Computed values

PET-OMat-S (machine-learned potential) gives the Ru-Co-Ir compound RuCoIr6 [P4/mmm, tetragonal] a shear modulus (Hill average) of 198.7 GPa, a Young's modulus (Hill average) of 487.2 GPa, an elastic constant C11 of 497.7 GPa, an elastic constant C12 of 194.9 GPa, an elastic constant C13 of 196.9 GPa and an elastic constant C33 of 497.1 GPa.
r²SCAN predicts that the Fe-Co-Pt-Ni compound FeCo2Pt4Ni [P2/m, monoclinic] has a density of states within about 0.2 eV of the Fermi level of 0.760 states/eV per atom, a spin polarisation near the Fermi level of -61.80 % and a largest spin moment on one atom of 3.251 μB.
OFR2 predicts that the Au-In-Bi compound Au8In2Bi [P-1, triclinic] (under biaxial strain of -1.6% in the (100) plane) has a density of states within about 0.4 eV of the Fermi level of 0.325 states/eV per atom.
SCAN predicts that nickel oxide (NiO) [Cmce, orthorhombic] (with the lattice vectors of CuO) has a calculated band gap of 0.57 eV. Experiment gives unstrained NiO (rock-salt, Fm-3m) a band gap of 4.0 eV (approximate, gap for the d states).
PET-OMat-S (machine-learned potential) gives aluminum antimonide (AlSb) [Cmcm, orthorhombic] a volume of 24.7 Å³ per atom. When AlSb (F-43m) is measured, the volume is 28.86 Å³/atom (diffraction).
DFT-LDA predicts that C2H2Cl4 [P2_1/c, monoclinic] (remark: doubtful) has a hole mass (harmonic mean over directions) of 2.868 m_e.
GGA-PBEsol gives K2HgSiTe4 [I-42m, tetragonal] a mean electron mass of 0.29 electron masses.
PET-OMat-S (machine-learned potential) predicts that Hf2Ir2Co2InGa [I-4, tetragonal] has a transverse speed of sound in a polycrystal of 2.107 km/s and an elastic Debye temperature of 279.5 K.
GGA-PBEsol predicts that the titanium tungsten platinum silicide TiWPt2Si4 [P2/m, monoclinic] has an energy of formation of -0.50 eV per atom.
PET-MAD-S 1.6 (machine-learned potential) gives the Mg-Zn-In compound MgZnIn2 [R-3m, rhombohedral] (remark: without LO-TO splitting) a top optical phonon of 232 cm⁻¹.
GGA-PBEsol predicts that the molybdenum chromium carbide Mo2Cr2C3 [C2/m, monoclinic] (+0.75% axial strain in the [010] direction) has a density of states within about 0.2 eV of the Fermi level of 0.660 states/eV per atom, an energy relative to the unstrained cell of 0.639 meV/atom and a uniaxial stress, positive in tension of 2.591 GPa.
MVS predicts that Rb2InBr4Cl [I4mm] (remark: doubtful) has a hole mass (harmonic mean over directions) of 1.622 m_e.
r²SCAN predicts that Al3Ga3S6TeSe2 [Cm] has a hole mass (harmonic mean over directions) of 0.752 m_e.
r²SCAN gives AlAsO4 [C2] a mean electron mass of 0.69 electron masses.
optB86b-vdW gives the La-Ir-Sn compound LaIr2Sn2 [I4/mmm, tetragonal] (remark: doubtful: it includes the strain energy of another functional's geometry) an energy of formation of -0.52 eV per atom.
GGA-PBEsol gives CrIr2Ge [Fm-3m] a density of 15.24 g/cm³, a mean distance to the nearest neighbour of 2.621 Å, a lattice constant a of 6.053 Å and a mean distance from the Cr site to its 8 nearest neighbours of 2.621 Å.
TM predicts that Ga2AlB2N5 [R3m, rhombohedral] has a hole mass (harmonic mean over directions) of 0.705 m_e.
SevenNet-0 (machine-learned potential) predicts that Sn2GePb [P-6m2] (+1.6% biaxial strain in the (10-10) plane) has a volume of 35.5 Å³ per atom.
BEEF-vdW predicts that Nb2Re2S5Te3 [P3m1, trigonal] has a calculated band gap of 0.00 eV.
HSE gives the cesium aluminum selenide CsAlSe3 [Cc, monoclinic] a calculated band gap of 2.86 eV.
DD-PBE0 gives beta-TaNO [P21/c] (at 5 GPa) a calculated smallest direct gap of 3.162 eV. Experiment gives TaNO (P21/c) at ambient pressure a smallest direct gap of 2.67 eV (powder, optical).
PET-MAD-S 1.6 (machine-learned potential) predicts that K2N2F [C2/m, monoclinic] has a lowest optical phonon at the zone centre (negative if imaginary) of 115.2 cm⁻¹.
HSE gives nickel monosilicide (NiSi) [Pmmn, orthorhombic] (+3.38% shear, axes [001] and [010]) a density of states within about 0.2 eV of the Fermi level of 0.187 states/eV per atom and a mean Fermi velocity of 8.334 10⁵ m/s.
MEAM (force field) gives the Pd-Co compound Pd3Co [P6_3/mmc, hexagonal] (under biaxial strain of +0.75% in the (0001) plane) an energy relative to the unstrained cell of 2.138 meV/atom and a mean in-plane stress, positive in tension of 3.264 GPa.
TM predicts that silicon disulfide (SiS2) [C2, monoclinic] has a volume of 26.5 Å³ per atom. In experiments on SiS2 (I-42d), the volume is 21.34 Å³/atom (diffraction).
HSE gives cotunnite (lead chloride) (+1.5% shear, axes [010] and [100]) a calculated band gap of 4.85 eV. Experiment gives PbCl2 (Pnma) a band gap of 4.86 eV (probably a direct gap, at an unstated temperature, from optical spectra, on microcrystals embedded in NaCl).
HSE predicts that cesium hexafluoroosmate(V) (CsOsF6) [R-3m, rhombohedral] (+0.5% axial strain in the [1-100] direction) (remark: doubtful) has a hole mass (harmonic mean over directions) of 8.511 m_e.
GGA-PBEsol predicts that the Y-Ru-Zn compound YRu2Zn3 [P6/mmm, hexagonal] has a density of states within about 0.2 eV of the Fermi level of 0.714 states/eV per atom, a shear modulus (Hill average) of 50.74 GPa, a Young's modulus (Hill average) of 135.9 GPa, an elastic constant C11 of 184.1 GPa, an elastic constant C12 of 115.8 GPa and an elastic constant C13 of 100.4 GPa.
GGA-PBEsol gives the Nb-Ni-Fe compound NbNi2Fe [P4/mmm, tetragonal] a net moment of 0.51 μB per atom.
HISS+SOC predicts that Ag2NiAu [P4/mmm] (at 4.5 GPa) (remark: doubtful: the average over energy may be far from the value at the Fermi level itself, and can even change the other way) has a density of states within about 0.2 eV of the Fermi level of 0.288 states/eV per atom.
MACE-MPA-0 (machine-learned potential) gives the Co-Ag-Cu compound CoAg2Cu3 [P3m1, trigonal] a shear modulus (Hill average) of 38.57 GPa, a Young's modulus (Hill average) of 104.0 GPa, an elastic constant C11 of 183.2 GPa, an elastic constant C12 of 110.0 GPa, an elastic constant C13 of 64.92 GPa and an elastic constant C33 of 183.4 GPa.
r²SCAN predicts that the mercury lead telluride Hg3PbTe4 [Pm-3m, cubic] has a calculated band gap of 0.00 eV.